{"compound": "In2SeS5", "space_group": "No. 1", "method": "r2SCAN+rVV10", "density [g/cm³]": 3.61, "energy above competing phases [meV/atom]": 215, "cohesive energy [eV/atom]": 3.19}
{"compound": "Ba2CdTe3", "space_group": "Pnma", "system": "(001) surface", "method": "r2SCAN+rVV10", "remark": "from the mean of two faces 1.0 eV apart", "semilocal electron affinity [eV]": 3.11, "semilocal ionisation energy [eV]": 4.90}
{"compound": "orthorhombic Bi2Se3", "space_group": "Pnma", "method": "r2SCAN+rVV10", "shear modulus [GPa]": 14, "Young's modulus [GPa]": 36, "measured": "Bi2Se3 (rhombohedral, R-3m): Young's modulus 58.6 GPa (298 K, 360 nm polycrystalline (001)-oriented film on sapphire, nanoindentation)"}
{"compound": "AgCu2SbTe4", "space_group": "No. 121", "system": "(312) face", "method": "r2SCAN+rVV10", "surface energy [J/m2]": 0.45}
{"compound": "AlTi2O5", "space_group": "No. 63", "system": "(023) face", "method": "r2SCAN+rVV10", "surface energy [J/m2]": 1.13}
{"compound": "Li4Ni3V3Sb2O16", "space_group": "No. 12", "method": "r2SCAN+U", "net magnetic moment [μB/atom]": 0.04}
{"compound": "Ba3(PSe4)(PO4)", "space_group": "P-1", "system": "(010) surface", "method": "r2SCAN+rVV10", "surface energy [J/m2]": 0.45}
{"compound": "praseodymium monobismuthide (PrBi)", "space_group": "No. 225", "method": "DFT (r2SCAN)", "formation energy [eV/atom]": -1.22, "measured": "formation enthalpy -47.8 kcal/mol, or -1.04 eV/atom (NaCl type)"}
{"compound": "half-Heusler MnPtSb", "system": "(110) face", "method": "DFT (r2SCAN)", "surface energy [J/m2]": 1.12}
{"compound": "LiVN2", "space_group": "No. 33", "method": "a fit to the RPA's screening (on r2SCAN's bands)", "inverse range of the screening [Å⁻¹]": 1.31}
{"compound": "Mn8FeNi9Al18", "space_group": "No. 12", "method": "DFT (r2SCAN)", "bulk modulus [GPa]": 120}
{"compound": "Sr16Mn8O29", "space_group": "No. 1", "method": "r2SCAN+U", "density [g/cm³]": 5.23, "energy above competing phases [meV/atom]": 0}
{"compound": "Sr16Al24O48Se3I", "space_group": "No. 216", "method": "DFT (r2SCAN)", "net magnetic moment [μB/atom]": 0.00}
{"compound": "AgCd2GaSe4", "space_group": "No. 8", "system": "(010) face", "method": "HSE06, as a correction to r2SCAN+rVV10", "ionisation energy by HSE06 at the most stable face [eV]": 5.62, "electron affinity by HSE06 [eV]": 4.90}
{"compound": "gallium mononitride (GaN)", "method": "an optimally tuned hybrid with spin-orbit coupling", "calculated band gap [eV]": 3.54, "measured": "band gap 3.4 eV (bulk)"}
{"compound": "InSb3S6", "space_group": "No. 36", "system": "treated as non-magnetic", "method": "HSE06+D3", "formation energy [eV/atom]": -0.30}
{"compound": "TaAlGe", "space_group": "No. 43", "method": "DFT (r2SCAN)", "elongation of the equilibrium shape": 1.08, "flatness of the equilibrium shape": 1.09, "share of the equilibrium shape on its main form of face [%]": 43.3, "mean surface energy of the equilibrium shape [J/m²]": 1.96, "formation energy of a 5 nm particle [eV per atom]": -0.049, "sphericity of the equilibrium shape": 0.96}
{"compound": "Pd7Se2", "space_group": "No. 14", "system": "(113) face", "method": "DFT (r2SCAN)", "surface energy [J/m2]": 0.99}
{"compound": "NbMnGe", "space_group": "P-62m", "system": "(11-21) surface", "method": "DFT (r2SCAN)", "remark": "on the MnGe side of (11−21), nearest to Nb", "barrier to splitting adsorbed H2 in r2SCAN [eV]": 0.01, "transition-state energy for splitting H2 in r2SCAN [eV]": -0.62}
{"compound": "ZnBe2Te3", "space_group": "No. 44", "method": "DFT (r2SCAN)", "calculated least direct gap [eV]": 2.56}
{"compound": "CuMg2V2O8", "space_group": "No. 14", "system": "(10-1) face", "method": "r2SCAN+U+rVV10", "surface energy [J/m2]": 1.12}
{"compound": "CaAcIn", "space_group": "No. 194", "method": "DFT (r2SCAN)", "bulk modulus [GPa]": 37}
{"compound": "Ba2Y2O5", "space_group": "No. 12", "system": "N at an interstitial site", "method": "r2SCAN, against HSE06's band edges", "defect's donor level, below the conduction-band bottom [eV]": 2.59, "defect's acceptor level, above the valence-band top [eV]": 2.15, "defect's deepest level, from the nearer band edge [eV]": 2.15}
{"compound": "KAg3Te2", "space_group": "No. 2", "system": "treated as non-magnetic", "method": "r2SCAN+rVV10", "volume [Å³/atom]": 27.1, "measured": "KAg3Te2 (C2/m): volume 27.66 Å³/atom (diffraction)"}
{"compound": "SrMo5O8", "space_group": "No. 14", "method": "hybrid DFT (HSE06)", "calculated band gap [eV]": 0.72}
{"compound": "VNi", "space_group": "P4/mmm", "system": "(101) surface, no spin", "method": "DFT (r2SCAN)", "surface energy [J/m2]": 2.79}
{"compound": "LiMn3O6", "space_group": "I41/amd", "method": "DFT (r2SCAN)", "calculated band gap [eV]": 0.47}
{"compound": "Ba2YTi3O8", "space_group": "No. 123", "method": "DFT (r2SCAN)", "surface energy of the lowest termination of the easiest face [J/m²]": 0.47}
{"compound": "Li5As4", "space_group": "No. 12", "system": "O at an interstitial site", "method": "DFT (r2SCAN)", "binding energy of one added O atom [eV]": 2.41, "volume that one added O atom takes up [Å³]": 8.1, "change of the cell's net moment with one O atom added [μB]": 0.00}
{"compound": "MgVO3", "space_group": "No. 63", "system": "(111) face", "method": "DFT (r2SCAN)", "adsorption energy of whole H2 in r2SCAN [eV]": -0.11}
{"compound": "Zn3Ga2Se6", "space_group": "No. 146", "system": "(02-21) face", "method": "DFT (r2SCAN)", "surface energy [J/m2]": 0.50}
{"compound": "Ca2PtRhO6", "space_group": "No. 14", "system": "neutral O-site vacancy", "method": "DFT (r2SCAN)", "change of the net moment by a vacancy [μB]": 0.04}